Simulation summary

Mg₉InSn₂ (P4/mmm), In-site Zn (ZnIn), site fraction 1/4 | DFT (r2SCAN) | a-axis length: 4.442 angstrom | c-axis length: 13.37 angstrom | average bond length at the dopant site (12 nearest neighbors): 3.087 angstrom | lattice volume change on a per-atom basis: -0.837 %
Pb₆SSe₃Te₂ (C2/m), neutral Se antisite on the Pb site (SePb) (site 2 of 2), 36 atoms/cell | B3LYP | computed largest gap near E_F: 1.570 eV | computed E_gap (HOMO-LUMO): 1.570 eV
Al₅As₃Sb₂ (Cm) | MS0 (remark: doubtful: it includes the strain energy of another functional's geometry) | E_f: -0.5 eV/atom
Ba₂Pt₄Cu₅Au (Cmmm) | PET-OMAD-S (machine-learned potential) | B_0: 111 GPa
Ca₄Pd₂Au (R3̄m) | DFT (r2SCAN) | E_f: -0.6 eV/atom
LaPdIn₂ (Cmcm) | DFT (r2SCAN) | a-axis length: 4.682 angstrom | b lattice parameter: 10.80 angstrom | c-axis length: 7.538 angstrom | theoretical density: 8.272 g/cm^3 | mean nearest-neighbor separation: 2.874 angstrom | shortest interatomic distance: 2.817 angstrom [measured: a = 4.638, b = 10.743, c = 7.464 Å (X-ray diffraction, on the paper's own axes)]
Mg₂Pd₂Ga₃, (001)-oriented film, thickness: approx. 12 Å, indexing: ordered cell, substitution: In for outermost Ga | SCAN+rVV10 | DOS near E_F (about ±0.2 eV): 0.438 states/eV per atom
MgSiPAs (Cc) | mTASK | hole conductivity effective mass (directional harmonic mean): 0.380 m_e
KZrSe₂F (P2₁/m), Se-site S (SSe) (5-fold site), site fraction 1/16 | DFT (r2SCAN) | substitution energy: -0.3 eV
In₃Sn(111) slab (Pm3̄m), 8.1 Å thick film | DFT (r2SCAN) | mean nearest-neighbor separation: 3.292 angstrom | distance between the top and bottom atomic planes of the slab: 5.574 angstrom | shortest interatomic distance: 3.221 angstrom
SrGaSi(112̄0) slab (P6̄m2), 16.6 Å thick film | r²SCAN+rVV10 | surface energy σ: 1.0 J/m^2
HfTi3Al2 (P-3m1) | DFT (PBEsol) | second-order elastic constant C33: 217.3 GPa | second-order elastic constant C44: 71.35 GPa | Voigt-Reuss-Hill Poisson ratio ν_VRH: 0.256
FeCo₃Ni₈ (P3̄1m) | DFT (PBEsol) | B_0: 232 GPa
PtSe (P4₂/m), neutral Ne interstitial defect (Neᵢ), 32 atoms/cell | DFT (PBEsol) | computed E_gap (HOMO-LUMO): 0.041 eV
ScPd₂Cu, (100)-oriented film, ~10 Å slab cut parallel to {110} of the tetragonal parent structure, with Mn occupying the outermost Cu sites | DFT (PBEsol) | WF: 4.1 eV
B2 YAl(110) slab, 7.6 Å thick film | hybrid DFT (HSE06) (remark: doubtful: it includes the strain energy of another functional's geometry) | surface energy σ: 1.2 J/m^2
A15 V₃Pt, Pt-site Pb (Pb_Pt), site fraction 1/8 | hybrid DFT (HSE06) | substitution energy: 3.0 eV
CV₂ (P3̄m1) | DFT-LDA | DOS near E_F (about ±0.4 eV): 0.659 states/eV per atom
HfZrCTe (P3̄m1), Hf-site W (WHf), site fraction 1/8 | BEEF-vdW | DOS near E_F (about ±0.4 eV): 0.299 states/eV per atom
Bi₆Se₄S₂Te₃ (P1̄) | r²SCAN+D3(BJ) | hole conductivity effective mass (directional harmonic mean): 0.442 m_e
Sc₄S(101̄1) slab (R3̄m), 11.7 Å thick film | hybrid DFT (HSE06) | computed energy band gap: 0.0 eV
SrCaAg (I4mm) | EV93 | DOS near E_F (about ±0.2 eV): 0.913 states/eV per atom | average Fermi velocity: 3.986 10⁵ m/s
WRh₆Sn (P4/mmm), neutral vacant W site (VW), 32 atoms/cell | rev-vdW-DF2 | DOS near E_F (about ±0.4 eV): 0.898 states/eV per atom
Pb3CdSSe3 (Imm2) | optB88-vdW | hole conductivity effective mass (directional harmonic mean): 0.239 m_e
LaAu2AgAl2 (P-3m1) | hybrid DFT (HSE06) | computed energy band gap: 0.0 eV
MnAl3 (I4/mmm), Pb substituting for Al (site 1 of 2), 1 in 27 | DFT (PBEsol) | a-axis length: 3.778 angstrom | c-axis length: 7.919 angstrom | average bond length at the dopant site (12 nearest neighbors): 2.806 angstrom | lattice volume change on a per-atom basis: 2.674 %
Co2Ge (Pnma), (100) surface, 7.4 Å film | MACE-MPA-0 (machine-learned potential) | surface energy σ: 1.7 J/m^2
Cs₂TeCl₄Br₂(100) slab (I4/mmm), 15.1 Å thick film | BLYP | VBM depth below vacuum: 6.1 eV
BiSbSe₂Te (R3m), freestanding sheet, layer count 1 | r²SCAN+D4 | hole conductivity effective mass (directional harmonic mean): 0.485 m_e
Zr4C2SbS (P-6m2), (11-20) surface, 5.1 Å film | DFT (r2SCAN) | mean nearest-neighbor separation: 2.357 angstrom | distance between the top and bottom atomic planes of the slab: 4.177 angstrom | shortest interatomic distance: 2.166 angstrom
B₄P₂AsSb(112̄0) slab (R3m), 8.4 Å thick film | vdW-DF2 | E_vac − E_CBM: 4.9 eV
BaSrIrGa (R3m) | HSEsol+SOC | DOS near E_F (about ±0.2 eV): 0.605 states/eV per atom | average Fermi velocity: 3.243 10⁵ m/s